Simulation summary

Calculations on ZrMoN2 in P-6 with r²SCAN yield a lattice parameter along the a axis of 5.248 Å and a unit-cell parameter c of 5.868 Å.

With GGA-PBE, we obtain for the (110) surface of PtNiSi2 in P4mm (slab thickness = 9.2 Å) a DOS within ~0.2 eV of E_F of 0.230 states/eV per atom.

Calculations on a neutral vacancy on the B sublattice (site 2 of 2) in BP in P-6m2 (36-site supercell, μ_P at the P-rich limit) with SevenNet-l3i5 (machine-learned potential) (remark: doubtful: it includes the strain energy of another functional's geometry) yield an energy of formation of 2.19 eV.

With WC, we obtain for the (001) surface of TiGeSi in C2/c (slab thickness = 4.3 Å) a work function φ of 3.98 eV.

When CdI2 (P-3m1) is measured, the band gap is 3.48 eV (an indirect gap, at 77 K, by optical absorption, on a single crystal). Calculations on an ultrathin sheet of 2H-CdI2 (3 ML) with LDA yield a computed energy band gap of 2.14 eV.

With GGA-PBE, we obtain for ordered Sn0.5Si0.5O2 in C2 a cell volume per atom of 18.3 Å³ per atom.

Calculations on the (001) surface of B20 PtAl in P213 (4.9 Å film) with r²SCAN yield a surface energy σ of 1.52 J/m^2.

Calculations on ordered Al0.75Ga0.25As in P-43m with PET-OMAD-S (machine-learned potential) yield a cell volume per atom of 22.9 Å³ per atom.

With GGA-PBEsol, we obtain for a neutral vacancy on the Te sublattice (next to 2 Sn and 1 Zr) in a sheet of ZrSnTe4 (supercell size: 36 atoms) a work function φ of 5.17 eV.

With GGA-PBEsol, we obtain for Ta2TiC3 in P-3m1 a lattice parameter along the a axis of 3.113 Å, a unit-cell parameter c of 7.590 Å, a crystal density of 11.62 g cm⁻³, a mean distance to the closest neighbouring atom of 2.192 Å and a smallest interatomic separation of 2.180 Å.

Calculations on a neutral vacancy on the Cu sublattice in infinite-layer CaCuO2 (supercell size: 32 atoms) with GGA-PBEsol yield an average outward displacement of the defect's nearest neighbors of 0.106 Å and a largest displacement magnitude among host-lattice atoms of 0.128 Å.

With LAK, we obtain for Li2Zn2AsP in P-4m2 a computed energy band gap of 1.57 eV.

With PBE+D3(BJ), we obtain for substitutional N on the S site (next to 3 Ta) in TaWS2Se2 in P3m1 (substituted fraction x = 1/8) a lattice parameter along the a axis of 3.273 Å, a unit-cell parameter c of 12.41 Å, an average distance from the impurity site to the 3 nearest atoms of 2.017 Å and a ΔV_atom/V_atom of -0.656 %.

With LDA, we obtain for SnSi4Ge2C3 in Imm2 (remark: doubtful: it includes the strain energy of another functional's geometry) an excess enthalpy over a mechanical mixture of Imm2 SnSi4Ge5 and Imm2 SnSi4C5 of 315.7 meV per atom.

Calculations on an ultrathin sheet of LaYGeI2 in R3m (2 ML) with r2SCAN+rVV10 (remark: doubtful) yield an electron affinity (EA) of 4.30 eV.

Calculations on RuNi2AgAl4 in R-3m with GGA-PBE yield a DOS within ~0.4 eV of E_F of 0.313 states/eV per atom.

With r²SCAN, we obtain for the (100) surface of WMoGe2Si2 in Cmmm (slab thickness = 4.7 Å) a DOS within ~0.2 eV of E_F of 0.618 states/eV per atom.

Calculations on LuNbO4 in P2/c with GGA-PBEsol yield a smallest interatomic separation of 1.859 Å.

Calculations on LiCd in Fd-3m with SCAN (remark: doubtful: it includes the strain energy of another functional's geometry) yield a formation energy of -0.30 eV per atom.

With PET-OMAD-S (machine-learned potential), we obtain for In3GaPSb3 in Pmm2 a polycrystalline shear wave velocity of 2.014 km/s and a θ_D from elastic constants of 214.2 K.

With GGA-PBEsol, we obtain for an ultrathin sheet of InGa5Se4S2 a mixing energy relative to isostructural In3Se2S and Ga3Se2S sheets of 9.416 meV per atom.

As measured, CoSi2 (Fm-3m) has a Young's modulus of 160 GPa, a C11 of 225 GPa (single crystal, 298 K, ultrasonic), a C12 of 138 GPa (single crystal, 298 K, ultrasonic) and a C44 of 84 GPa (single crystal, 298 K, ultrasonic). With r²SCAN, we obtain for fluorite-type CoSi2 a DOS within ~0.4 eV of E_F of 0.302 states/eV per atom, a G_Hill of 86.14 GPa, a modulus of elasticity (Hill average) of 225.7 GPa, an elastic stiffness c11 of 277.2 GPa, an elastic stiffness c12 of 158.7 GPa and an elastic stiffness c44 of 110.7 GPa.

Measurements on the (110) surface of InP (F-43m) find an electron affinity of 4.38 eV (single crystal, (110) face, photoelectric threshold minus gap). Calculations on the (110) surface of zinc-blende InP in F-43m (slab thickness = 16.6 Å) with r2SCAN+rVV10 yield an electron affinity (EA) of 4.04 eV.

Calculations on an ultrathin sheet of HfTaSSe3 in Cm (2 ML) with r2SCAN+D3(BJ) yield a DOS within ~0.2 eV of E_F of 0.326 states/eV per atom.

In the lab, bulk Ta2O5 (Amm2) shows a band gap of 4.0 eV (powder, diffuse reflectance). Calculations on the (010) surface of Ta2O5 in Cmmm (slab thickness = 6.6 Å) with GGA-PBE yield a computed energy band gap of 1.92 eV.

Calculations on a (001) surface slab of Au3Ag2 (thickness ≈ 7 Å, indexed as {110} in the underlying cubic cell, Zn substituted for the outermost Ag) with GGA-PBEsol yield a mean distance to the closest neighbouring atom of 2.616 Å, an out-of-plane distance between the outermost atoms of 5.198 Å and a distance from a substituted site to the nearest host atom in the film of 2.599 Å.

Calculations on the (11-20) surface of In3P2As in P3m1 (slab thickness = 6.2 Å) with LDA yield a mean distance to the closest neighbouring atom of 2.525 Å, a vertical distance between the film's topmost and bottommost nuclei of 4.805 Å and a smallest interatomic separation of 2.491 Å.

With GGA-PBE, we obtain for the (110) surface of Hf2CN in P4/mmm (slab thickness = 4.6 Å) a DOS within ~0.2 eV of E_F of 0.286 states/eV per atom.

With revPBE, we obtain for a neutral vacancy on the Si sublattice (next to 2 Si and 2 Sn) in SnGeSi4 in Imm2 (pure-element reservoirs, 30-atom supercell) (remark: doubtful: it includes the strain energy of another functional's geometry) an energy of formation of 1.30 eV.

Calculations on a (110) surface slab of InSb (thickness ≈ 9 Å) with HSE06@PBE yield a computed lowest direct bandgap of 1.156 eV.

Calculations on Al3SbAs2 in P3m1 with HSE03 yield a computed largest spacing between adjacent energy levels near the Fermi level of 1.265 eV and a computed highest occupied to lowest unoccupied eigenvalue gap of 1.265 eV.

In experiments on ZrO2 (Pca21), the volume is 11.28 Å³/atom (diffraction). Calculations on ZrO2 in Pca2_1 with GGA-PBEsol yield a cell volume per atom of 11.2 Å³ per atom.